| Formula | Symmetry | System | Functional | Remark | Result | lab value |
|---|---|---|---|---|---|---|
| La5BaTe8 | I-4 | - | DFT-LDA | doubtful: it includes the strain energy of another functional's geometry | ΔHf -1.62 eV/atom | - |
| Ni9FeTi2 | P4/mmm | - | EAM (force field) | without LO-TO splitting | highest optical phonon frequency at Γ 338 cm-1 | - |
| LiRbH2Br2Cl2 | C2 | C2-type order, 22% pairs of dissimilar atoms | HSE06 hybrid DFT | - | calculated band-gap energy 5.76 eV | - |
| ZrBaAs2 | P63/mmc | -0.5% biaxial strain parallel to (10-10) | GGA-PBEsol | - | near-Fermi-level density of states (DOS, window half-width ≈ 0.2 eV) 0.205 states/eV per atom; E_strained − E_unstrained 0.504 meV atom⁻¹; average of the two in-plane principal stresses (tension taken as positive) -0.602 GPa | - |
| AgNiCr2 | P4/mmm | - | HSE03 | - | near-Fermi-level density of states (DOS, window half-width ≈ 0.4 eV) 0.681 states/eV per atom; largest local magnetic moment (spin contribution) 3.540 Bohr magnetons | - |
| HfZrS2Se2 | P1 | - | N12 | doubtful: it includes the strain energy of another functional's geometry | ΔHf -1.35 eV/atom | - |
| MgGaFe6 | P4/mmm | - | GGA-PBEsol | - | frequency of the lowest Γ-point optical mode (negative values denote imaginary frequencies) 155.2 cm-1 | - |
| SnAlZnSc | Pmmm | - | r2SCAN meta-GGA | - | B0 80 GPa | - |
| Sc4C3 | I-43d | +1.5% biaxial strain in the (001) plane | AM05 | - | calculated band-gap energy 0.31 eV | - |
| NbMn2MgO6 | P1 | - | HSE12 | - | frequency of the lowest Γ-point optical mode (negative values denote imaginary frequencies) 149.9 cm-1 | - |
| Co2Ru4NbW | Pmm2 | - | GGA-PBEsol | - | mean atomic volume 13.2 Å³ per atom | - |
| Al4La2Si4ON | P4/mmm | - | GGA-PBEsol | - | near-Fermi-level density of states (DOS, window half-width ≈ 0.4 eV) 0.463 states/eV per atom | - |
| Ni2Ru4Lu5La | I4/mmm | - | GGA-PBEsol | - | mean atomic volume 18.1 Å³ per atom | - |
| rock-salt MgSe | Fm-3m | at 2 GPa | TPSS | - | calculated minimum direct band gap 2.965 eV | MgSe (zinc blende, F-43m) at ambient pressure: band gap 4.05 eV (300 K) |
| CO2 | Pbcn | at 1.5 GPa | r2SCAN+D3(BJ) | - | mean atomic volume 12.5 Å³ per atom | CO2 (Pa-3) at ambient pressure: volume 14.82 Å³/atom (150 K, diffraction) |
| CuRuMoW | Pmm2 | at 7.5 GPa | r2SCAN meta-GGA | - | calculated band-gap energy 0.00 eV | - |